formula; space group; case; functional; remark; result; experiment
cubic HfPtSi (hafnium platinum silicide); F-43m; -; DFT (PBEsol); -; me* 1.04 m₀; -
orthorhombic intermetallic TiTaNbCo9; Amm2; uniaxial strain ∥ [100]: -1%; DFT (PBE); doubtful: the cells may be in different spin or electronic states, so their differences needn't come from the stated change; magnetic moment 0.00 Bohr magnetons per atom; -
trigonal CdHgTe2 (cadmium mercury telluride); P3m1; (0001) in-plane biaxial strain of +1.5%, no out-of-plane cell relaxation; HSE06 hybrid DFT; -; calculated Eg^dir 0.270 eV; -
Ag2GeS3; Cc; -; r2SCAN meta-GGA; -; cell volume per atom 22.2 Å^3/atom; Ag2GeS3 (Cmc21): volume = 22.06 Å³/atom (diffraction)
HfO2; P42/nmc; -0.8% uniaxial strain along [100]; DFT (PBEsol); -; "minimum optical phonon frequency ω_min at the Γ point (imaginary modes negative) 56.14 cm⁻¹; mean clamped-ion dielectric constant 5.179; n_avg (long-wavelength limit, mean over directions) 2.276"; unstrained HfO2 (phase not stated): electronic permittivity = 4 (from refractive index squared), refractive index = 2.08 (at 480 nm)
rhombohedral CaBi2SnO6 (calcium bismuth tin oxide); R-3; -0.75% equibiaxial strain in (0001); PBE+D3(BJ); -; cell volume per atom 15.2 Å^3/atom; -
orthorhombic GeS2; Fdd2; -; DFT-LDA; -; formation energy per atom -0.40 eV/atom; GeS2 (P21/c): formation enthalpy = -125 kJ/mol, or -0.431 eV per atom (at 298 K, by fluorine bomb calorimetry)
hexagonal Ti2Co2GeSi; P-6; uniaxial strain ∥ [0001]: +1.5%; r2SCAN meta-GGA; -; mean transverse strain ε_trans -0.468 %; -
MgZn3O4; P-43m; +3% uniaxial strain along [001], other dimensions held; HSE06 hybrid DFT; -; calculated electronic band gap 2.81 eV; MgZn3O4 (alloy, P63mc): band gap = 3.83 eV (film, optical absorption)
B2 NiAl; -; uniaxial strain ∥ [001]: +3.6%; DFT (PBE); doubtful; E(ε) − E(0) 5.155 meV atom⁻¹; -
OsTcO6; P4/mmm; -; DFT (PBEsol); -; "cell length a 5.267 Å; length of lattice vector c 3.718 Å; crystal density 6.183 g/cc; average distance from each atom to its closest neighbor 1.858 Å; distance from osmium to the closest atom in its first coordination shell 1.858 Å"; -
ScGa2N3; P3m1; -; PET-OMat-S (machine-learned potential); -; formation energy per atom -0.84 eV/atom; -
monoclinic HfZr5N6 (hafnium zirconium nitride); P2/m; -1.2% equibiaxial strain in (001); PET-OMat-S (machine-learned potential); -; "E(ε) − E(0) 4.286 meV atom⁻¹; average in-plane stress (σxx + σyy)/2 (tensile > 0) -4.816 GPa"; -
monoclinic AlB5P6; Cm; -; PBE+SOC; doubtful: the gap is so narrow that the bands may be inverted; me* 0.34 m₀; -
orthorhombic HfZr2NbSi4 (hafnium zirconium niobium silicide); Pmmm; -; DFT (PBEsol); -; density of states within about 0.2 eV of the Fermi energy 0.503 states/eV per atom; -
rhombohedral SrCaPt3O8 (strontium calcium platinum oxide); R3m; uniaxial strain ∥ [11-20]: -0.8%; HSE06@PBE; doubtful: the k-points may have missed a band edge, or a crossing of bands; calculated electronic band gap 2.52 eV; -
Cd5S4Se; Cm; +3% biaxial strain in the (010) plane; PET-OMAD-S (machine-learned potential); -; "E(ε) − E(0) 12.25 meV atom⁻¹; average in-plane stress (σxx + σyy)/2 (tensile > 0) 2.589 GPa"; -
zinc-blende SiGe; F-43m; +2.4% equibiaxial strain in (110); PW91; -; calculated electronic band gap 0.39 eV; Si0.5Ge0.5 (alloy, amorphous): optical gap = 1.45 eV (film, hydrogenated a-Si,Ge:H, about 50 at.% Ge, glow discharge, Tauc plot)
monoclinic NbTi3O8 (niobium titanium oxide); C2/m; -1.2% equibiaxial strain in (100); GFN1-xTB (tight binding); doubtful: the average over energy may be far from the value at the Fermi level itself, and can even change the other way; density of states within about 0.4 eV of the Fermi energy 0.390 states/eV per atom; -
rhombohedral intermetallic Fe4Ni; R-3m; -; SevenNet-0 (machine-learned potential); -; B0 156 GPa; Fe0.8Ni0.2 (alloy, ε (hcp), P63/mmc): bulk modulus = 171.8 GPa (high-pressure phase, extrapolated to zero pressure, diamond-anvil XRD)
orthorhombic GeZrO4; Cmmm; uniaxial strain ∥ [010]: -1%; DFT (PBEsol); without LO-TO splitting; highest optical phonon frequency at Γ 795 cm⁻¹; unstrained GeZrO4 (I41/a): highest zone-centre phonon = 802 cm⁻¹ (powder, Raman spectroscopy)
CdI2; -; sheet; DFT (PBE); without LO-TO splitting; highest optical phonon frequency at Γ 138 cm⁻¹; -
ZrTe2; P-3m1; -; DFT-LDA; -; cell volume per atom 27.7 Å^3/atom; -
orthorhombic NbW2MoTe8 (niobium tungsten molybdenum telluride); Pmm2; -; optB86b-vdW; doubtful; density of states within about 0.4 eV of the Fermi energy 0.312 states/eV per atom; -
rhombohedral Nb4WSi5 (niobium tungsten silicide); R-3m; -; rev-vdW-DF2; doubtful: it includes the strain energy of another functional's geometry; formation energy per atom -0.04 eV/atom; -
orthorhombic LiBiTeO6; Imma; +1.5% equibiaxial strain in (001); r2SCAN meta-GGA; -; me* 0.38 m₀; -
rhombohedral AgHF2; R-3m; -; DFT (PBEsol); -; calculated Eg^dir 1.439 eV; -
cubic intermetallic AuCd; Pm-3m; at the lattice parameters of AuZn; PET-OMat-S (machine-learned potential); -; "modulus of rigidity (Hill average) 36.02 GPa; VRH Young's modulus 102.9 GPa; elastic stiffness coefficient c11 242.5 GPa; elastic stiffness coefficient c12 234.9 GPa; elastic stiffness coefficient c44 102.7 GPa; Poisson's ratio (Voigt–Reuss–Hill average) 0.428"; -
tetragonal Sr2IrVO6 (strontium iridium vanadium oxide); I4/m; -; DFT (PBE); -; calculated electronic band gap 0.19 eV; -
half-Heusler ScNiSb; F-43m; -; DFT (PBEsol); -; calculated electronic band gap 0.28 eV; band gap = 0.38 eV (Arrhenius fit of resistivity)
trigonal SnAsBr; P3m1; -; r2SCAN+rVV10; -; minimum optical phonon frequency ω_min at the Γ point (imaginary modes negative) -27.76 cm⁻¹; -
orthorhombic IrPdSi2 (iridium palladium silicide); Pmn21; -; r2SCAN meta-GGA; -; cell volume per atom 14.5 Å^3/atom; -